Crystal & Space group & System & Method & Volume [Å³ per atom] & expt. \\
\hline
Ru2TaSn & Fm-3m & - & DFT (PBE) & 16.3 & - \\
NiTi4S8 & F-43m & - & r2SCAN meta-GGA & 18.4 & - \\
(SeOCl2)(PO2Cl3) & P1 & - & r2SCAN+rVV10 & 22.3 & - \\
AgBi3Te4Br2 & C2/m & - & r2SCAN+rVV10 & 33.4 & - \\
barium aluminum silicide BaAl2Si2 & I4/mmm & - & r2SCAN+rVV10 & 22.7 & BaAl2Si2 (Pnma): volume 23.16 Å³/atom (298 K, diffraction) \\
gadolinium copper iodide GdCu2I5 & I4/m & - & r2SCAN meta-GGA & 35.1 & - \\
double perovskite LiLa2TaO6 & - & - & DFT (PBE) & 13.3 & - \\
scandium ruthenium silicide ScRu2Si & Fm-3m & - & r2SCAN meta-GGA & 14.1 & - \\
ruthenium iridium silicide Ru5IrSi4 & P4/mmm & no spin & DFT (PBE) & 13.0 & - \\
(As4S4)2(SCl2) & P1 & - & r2SCAN+D4 & 27.2 & - \\
1T-ZrTe2 & P-3m1 & - & r2SCAN+rVV10 & 30.9 & - \\
Li2SiTeO6 & C2 & - & r2SCAN+rVV10 & 10.0 & - \\
Ba2CaIrO6 & Fm-3m & - & r2SCAN meta-GGA & 14.7 & volume 14.63 Å³/atom (298 K, diffraction) \\
Gd-Ag-Zn compound GdAg4Zn & F-43m & - & r2SCAN meta-GGA & 19.5 & - \\
pyrite-type MnSe2 & Pa-3 & - & r2SCAN meta-GGA & 21.9 & volume 22.02 Å³/atom (diffraction) \\
cerium nickel arsenide CeNiAs & P-6m2 & - & r2SCAN meta-GGA & 19.5 & - \\
CoHF3·H2O & P1 & - & r2SCAN meta-GGA & 8.6 & - \\
AgAlSnSe4 & I-4 & - & HSEsol & 26.4 & - \\
Li-Y-Al compound Li4Y3Al7 & Immm & - & DFT (PBE) & 19.4 & - \\
CaMn(BO3)2 & R-3 & - & r2SCAN+U & 10.0 & - \\
ordered Mg0.8Zn0.2Zr & P4/mmm & - & r2SCAN meta-GGA & 21.8 & - \\
CdSeO4·H2O & P21/c & - & r2SCAN meta-GGA & 11.6 & volume 11.59 Å³/atom (diffraction) \\
Fe-Ni-Al compound FeNiAl2 & P4/mmm & - & r2SCAN meta-GGA & 11.8 & - \\
Fe-Cu-Be compound Fe2CuBe3 & C2/m & - & r2SCAN meta-GGA & 9.6 & - \\
BeNiF5 & P1 & - & r2SCAN+U & 10.2 & - \\
TiVP & P-62m & - & r2SCAN meta-GGA & 13.7 & - \\
BeB2C2 & P-4m2 & - & DFT (PBE) & 6.3 & - \\
Zr2V3Fe & R-3m & - & DFT (PBE) & 15.9 & - \\
silver manganese fluoride AgMnF3 & R3m & - & r2SCAN+U & 15.2 & - \\
BaB2O4 & C2 & - & r2SCAN meta-GGA & 14.1 & BaB2O4 (R3c): volume 13.85 Å³/atom (173 K, diffraction) \\
barium yttrium cobalt oxide BaYCo2O5 & P4/mmm & - & r2SCAN+U & 12.6 & volume 12.61 Å³/atom (diffraction) \\
CoMnO3(OH) & Pm & - & r2SCAN meta-GGA & 7.9 & - \\